{"compound": "NaLa2TaS6", "space_group": "P2_1/c", "method": "r²SCAN", "remark": "doubtful", "CBM effective mass [m0]": 0.78}
{"compound": "wurtzite InSb", "space_group": "P6_3mc", "system": "(0001)-plane biaxial strain: -3%", "method": "GGA-PBEsol", "energy relative to the unstrained structure [meV per atom]": 18.91, "average in-plane stress (tensile positive) [GPa]": -3.014}
{"compound": "Ba2SnOS3", "space_group": "Immm", "method": "r²SCAN+D3(BJ)", "ΔH_f [eV atom⁻¹]": -1.94}
{"compound": "Mg4TeSe3", "space_group": "Pm-3m", "method": "PET-MAD-S 1.6 (machine-learned potential)", "atomic volume [Å³ per atom]": 22.0}
{"compound": "orthorhombic Cd2SnO4", "system": "+2.25% axial strain along [001] at fixed cross-section", "method": "r²SCAN", "⟨d_NN⟩ [Å]": 2.137, "d_min(O–first shell) [Å]": 2.051, "maximum first-shell O–neighbour separation r_max [Å]": 2.462}
{"compound": "Cs4AsI", "space_group": "R-3m", "method": "GGA-PBEsol", "remark": "doubtful: it relaxed to a cell whose proportions differ from the given one's by over 8%", "atomic volume [Å³ per atom]": 55.7}
{"compound": "Ba6NaCd2In3", "space_group": "Immm", "system": "(010)-plane biaxial strain: +1%", "method": "GGA-PBEsol", "calculated VBM–CBM gap [eV]": 0.00}
{"compound": "CaRhCoP2", "space_group": "I-4m2", "method": "DFT-LDA", "average DOS within approximately ±0.2 eV of the Fermi level [states/eV per atom]": 0.699, "highest spin moment of any atom [μB]": 0.000}
{"compound": "InAl3P3As", "space_group": "Pmm2", "method": "r²SCAN", "cell length a [Å]": 3.980, "cell parameter along the b axis [Å]": 3.981, "c-axis length [Å]": 11.27, "density ρ [g/cm3]": 3.381, "⟨d_NN⟩ [Å]": 2.413, "d_min(P–first shell) [Å]": 2.381}
{"compound": "LaYCo", "space_group": "Immm", "system": "uniaxial [100] strain of +0.8%", "method": "GGA-PBEsol", "atomic volume [Å³ per atom]": 24.7}
{"compound": "Ca2SeTe", "space_group": "P-6m2", "method": "PBE0+SOC", "lowest Γ-point phonon frequency excluding acoustic modes (imaginary reported as negative) [cm⁻¹]": 68.29}
{"compound": "CuAu-type CuInS2", "method": "WC", "atomic volume [Å³ per atom]": 20.7, "experiment": "CuInS2 (I-42d): volume = 21.22 Å³/atom (diffraction)"}
{"compound": "V5Ru", "space_group": "Cmmm", "method": "GGA-PBEsol", "average DOS within approximately ±0.2 eV of the Fermi level [states/eV per atom]": 0.952, "Hill shear modulus [GPa]": 74.38, "Hill-averaged Young's modulus [GPa]": 201.3, "Poisson's ratio from the Hill-averaged bulk and shear moduli": 0.353, "longitudinal wave velocity of the polycrystalline aggregate [km/s]": 6.542, "S-wave velocity of the polycrystalline material [km/s]": 3.119}
{"compound": "La4Te2Se2HF3", "space_group": "Cm", "method": "PET-MAD-S 1.6 (machine-learned potential)", "ΔH_f [eV atom⁻¹]": -2.82}
{"compound": "SrYGa4", "space_group": "F-43m", "method": "r²SCAN", "ΔH_f [eV atom⁻¹]": -0.49}
{"compound": "HfSnS4", "space_group": "P3m1", "system": "(0001)-plane biaxial strain: -0.75%", "method": "vdW-DF-C09", "energy relative to the unstrained structure [meV per atom]": 1.284, "average in-plane stress (tensile positive) [GPa]": -1.241}